DFT results

When the (110) surface of Cs3AlO3 in P21/c (ending in Cs (out of CsO) over O, Cs (out of CsO), O, Cs, Al and 2 O, from the bulk band edges) is calculated with HSE06, the electron affinity (EA) is -0.9 eV.

We ran r2SCAN on the (0001) surface of HfCo6Ge6 in P6/mmm (ending in 2 Ge over Ge and, on the other side, ending in Ge over 3 Co) and found that its mean surface excess energy per unit area is 1.91 J m⁻² and its isotropic part of the mean tensile surface stress is 3.8 N/m.

When a substitutionally disordered alloy of Mg0.125Zn0.875SiP2 in I-42d, tetragonal is calculated with r2SCAN, the average Mg–P bond length is 2.48 Å and the average Zn–P bond length is 2.37 Å.

We ran r2SCAN with HSE06 band edges on the Si_{Be} defect in AsBePSi in I212121, orthorhombic (in the growth that favours it most) (remark: further charges may be stable) and found that its formation energy E_f of the defect with charge +2 for a Fermi level at the top of the valence band is -0.59 eV, its formation energy E_f of the defect with charge +1 for a Fermi level at the top of the valence band is 0.76 eV and its formation energy E_f of the defect with charge 0 for a Fermi level at the top of the valence band is 2.24 eV.

When the N_{O} defect in B6CaO18Sr6Zr in R-3, rhombohedral (site 18f at 0.04 0.16 0.38) is calculated with r2SCAN with HSE06 band edges, the unpaired electron number in the q = +1 state is 0.00, the unpaired electron number in the q = 0 state is 1 and the unpaired electron number in the q = -1 state is 0.00.

We ran r2SCAN+U on tungsten dioxide (WO2) in P42/mnm, tetragonal and found that its mean atomic volume is 12 Å^3/atom. Experiment gives WO2 (P21/c) a volume of 11.09 Å³/atom (diffraction).

When the (01-15) surface of Ba8Pt3P in R-3m (ending in 2 Ba over PtP and, on the other side, ending in 2 Ba over 2 Pt) is calculated with r2SCAN+rVV10, the mean surface excess energy per unit area is 0.41 J m⁻² and the isotropic part of the mean tensile surface stress is 0.2 N/m.

When the (10-10) surface of GdB2 in P6/mmm (ending in B over B) is calculated with r2SCAN, the vacuum work function is 4.9 eV.